Simulation summary

With WC, we obtain for a neutral O vacancy (next to 6 Zn) in Mg1 O2 Zn1 in No. 166 (32-atom supercell) a calculated widest gap near the Fermi level of 1.487 eV and a calculated gap between filled and empty levels of 1.487 eV. When Mg0.5Zn0.5O (alloy) is measured, the band gap is 4.5 eV (film, metastable solid solution).
With rev-vdW-DF2, we obtain for a two-dimensional (2D) nanosheet of Br1 Cl3 Ni2 in No. 12 (N = 2 layers) an ionization potential of 6.35 eV.
Calculations on P substituting for S (next to 2 Sn and 1 Ta) in TaSnS2Se2 in Pm (1 in 8) with r²SCAN+D3(BJ) yield a density of states within about 0.4 eV of the Fermi level of 0.268 states/eV per atom.
Calculations on Al5 As3 Ga1 P1 Sb2 in No. 6 with PBE yield an energy of formation of -0.35 eV per atom.
With AM05, we obtain for neutral C in an interstitial position in Al6 Co1 Ni3 Ru2 in No. 65 (36-atom supercell) a density of states within about 0.4 eV of the Fermi level of 0.427 states/eV per atom.
With CHGNet 0.3.0 (machine-learned potential), we obtain for the (100) surface of In2O3 in C2/m (11.6 Å film) a surface energy of 0.56 J/m².
Calculations on a neutral Ge vacancy (site 2 of 4) in Si3Ge5 in Pmm2 (under +0.75% of biaxial strain in the (100) plane ({110} on the underlying cubic axes), 32-atom cell) with SCAN yield a calculated gap between filled and empty levels of 0.000 eV.
Calculations on the (11-20) facet of Au1 Ir1 Sn2 Zr2 in No. 160 (thickness t = 9.0 Å) with HSE06 yield an ionization potential of 4.24 eV.
With HSE06@PBE, we obtain for the (110) facet of Au1 O1 Rb1 in No. 139 (thickness t = 14.0 Å) (remark: doubtful: the step to a band edge, which was taken from another method's bands, may not hold here) an electron affinity of 1.51 eV.
With PBEsol, we obtain for Cd1 F8 Mg2 Pb1 in No. 139 (remark: doubtful) a mean electron mass of 1.98 electron masses.
With LDA, we obtain for beta-Si3N4 in No. 176 (remark: doubtful: it includes the strain energy of another functional's geometry) an energy of formation of -1.40 eV per atom. Experiment gives Si3N4 (P63/m) a formation enthalpy of -828 kJ/mol, or -1.226 eV/atom (powder, 298.15 K, fluorine combustion calorimetry).
With r2SCAN, we obtain for Ag substituting for Li in LiGaSe2 in I-42d (1 in 8) a lattice constant a of 5.892 Å, a lattice constant c of 10.84 Å, a mean distance from the doped site to its 4 nearest neighbours of 2.631 Å and a change in volume per atom of 0.845 %.
Calculations on a two-dimensional (2D) nanosheet of S2 Si1 in No. 14 (N = 2 layers) with HSE06@PBE yield an electron affinity of 2.89 eV.
With HSE06@PBE, we obtain for Bi1 Ge2 Sb3 Te8 in No. 6 (remark: doubtful: the step to a band edge, which was taken from another method's bands, may not hold here) a calculated band gap of 0.45 eV.
Calculations on a neutral In-on-P antisite in Al1 As1 In1 P1 in No. 160 (28-atom supercell) with PW91 (remark: doubtful: the moment doesn't fit the electron count, so bands are partly filled on this k-mesh) yield a net spin moment of the cell of 0.694 μB and a largest spin moment on one atom of 0.175 μB.
With SevenNet-l3i5 (machine-learned potential), we obtain for Mn3 Sn1 in No. 194 a volume of 14.3 Å³ per atom.